{"formula": "Br6In2KSc", "sg": "R3", "xc": "PET-OMat-S (machine-learned potential)", "softest optical mode frequency at q = 0 (negative if unstable) [cm-1]": 34.47}
{"formula": "Cd2Mn2SeTe3", "sg": "P3m1", "xc": "r2SCAN+rVV10", "remark": "not the ground state", "me* [m_0]": 0.11}
{"formula": "cubic BaO3Zr", "sg": "Pm-3m", "xc": "G0W0+BSE", "refractive index at 589 nm including excitonic effects": 2.239}
{"formula": "La3AsPSe", "sg": "C2/c", "xc": "SevenNet-0 (machine-learned potential)", "isotropic shear modulus μ (Hill approximation) [GPa]": 28.06, "Young's modulus (Voigt–Reuss–Hill average) [GPa]": 73.85, "highest Gamma-point phonon wavenumber of the calculated cell [cm-1]": 232.3, "mixing energy relative to La3As2Se and La3P2Se in the Immm structure [meV per atom]": 0.604, "Hill-averaged Poisson ratio": 0.316, "longitudinal wave speed cL in a polycrystal [km s⁻¹]": 4.236}
{"formula": "CGe3PbSi3", "sg": "Pmm2", "case": "+3.6% biaxial strain in the (100) plane", "xc": "DFT (LDA)", "remark": "without LO-TO splitting", "highest-frequency Γ mode without LO–TO splitting [cm-1]": 688}
{"formula": "Ga3AlSeTe2S3", "sg": "Cm", "xc": "DFT (r2SCAN)", "enthalpy of formation [eV per atom]": -0.69}
{"formula": "AuCCuSc2", "sg": "P4/mmm", "case": "at 4 GPa", "xc": "hybrid DFT (HSE06)", "remark": "without LO-TO splitting", "highest-frequency Γ mode without LO–TO splitting [cm-1]": 715}
{"formula": "kesterite Cu2GeSe4Zn", "xc": "DFT (LDA)", "remark": "doubtful: it includes the strain energy of another functional's geometry", "enthalpy of formation [eV per atom]": -0.33}
{"formula": "Ge3Pb2", "sg": "Imma", "xc": "DFT (PBEsol)", "Debye temperature from elastic constants [K]": 175.3}
{"formula": "GeTiY", "sg": "P4/nmm", "expt.": "volume 20.85 Å³/atom (diffraction)", "xc": "WC", "volume per atom [Å3/atom]": 20.4}
{"formula": "AsPSr4", "sg": "Cmcm", "xc": "PET-OMAD-S (machine-learned potential)", "remark": "without LO-TO splitting", "highest-frequency Γ mode without LO–TO splitting [cm-1]": 215}
{"formula": "Ga4SeS3Te2", "sg": "Cm", "xc": "DFT (r2SCAN)", "volumetric mass density [g/cm3]": 4.391, "⟨dNN⟩ [Å]": 2.369, "lattice parameter along the a axis [Å]": 12.47, "cell length b [Å]": 7.201, "cell parameter along the c axis [Å]": 7.179, "β angle of the conventional unit cell [deg]": 123.7}
{"formula": "La4RuZn", "sg": "Cmmm", "xc": "PBEsol+DMFT", "largest lasting magnetic moment of any d shell in the paramagnetic regime [μB]": 0.055, "maximum instantaneous local moment of a d shell [μB]": 1.459, "quasiparticle mass enhancement": 1.007}
{"formula": "CuPtF6", "sg": "R-3", "xc": "r2SCAN+rVV10", "magnetic moment [μB/atom]": 0.12}
{"formula": "Na3ClBr2", "sg": "P-3m1", "xc": "PBEsol+SOC", "K0 [GPa]": 23}
{"formula": "CaS2", "sg": "C2/c", "xc": "DFT (r2SCAN)", "remark": "doubtful", "me* [m_0]": 0.32}
{"formula": "GeSi", "sg": "I212121", "expt.": "Si0.5Ge0.5 (alloy, amorphous): optical gap 1.45 eV (film, hydrogenated a-Si,Ge:H, about 50 at.% Ge, glow discharge, Tauc plot)", "xc": "GW (G0W0@PBE)", "computed VBM–CBM gap [eV]": 0.85}
{"formula": "Co10GeSi", "sg": "C2/m", "xc": "DFT (r2SCAN)", "enthalpy of formation [eV per atom]": -0.05}
{"formula": "Al2CdPd9", "sg": "P-3m1", "xc": "HISS", "computed VBM–CBM gap [eV]": 0.00}
{"formula": "As4Cd2GeSi", "sg": "I-42m", "xc": "HISS", "volume per atom [Å3/atom]": 24.2}
{"formula": "PtSnY", "sg": "P63mc", "xc": "DFT (r2SCAN)", "enthalpy of formation [eV per atom]": -1.13}
{"formula": "AlNbO4", "sg": "Pnc2", "case": "+2.4% uniaxial strain along [100], other dimensions held", "xc": "hybrid DFT (HSE06)", "computed VBM–CBM gap [eV]": 4.66}
{"formula": "Hf2Si3C4Ge", "sg": "R3m", "case": "at 6 GPa", "xc": "HISS", "computed VBM–CBM gap [eV]": 0.00}
{"formula": "RaInO6I", "sg": "P312", "xc": "DFT (LDA)", "me* [m_0]": 0.44}